How well do first-principles methods describe GdMgPd (P-62m)?

Volume: lab: 21.88 Å³/atom (diffraction) | calculated: GGA-PBE 22.39 Å³/atom; r²SCAN 22.02 Å³/atom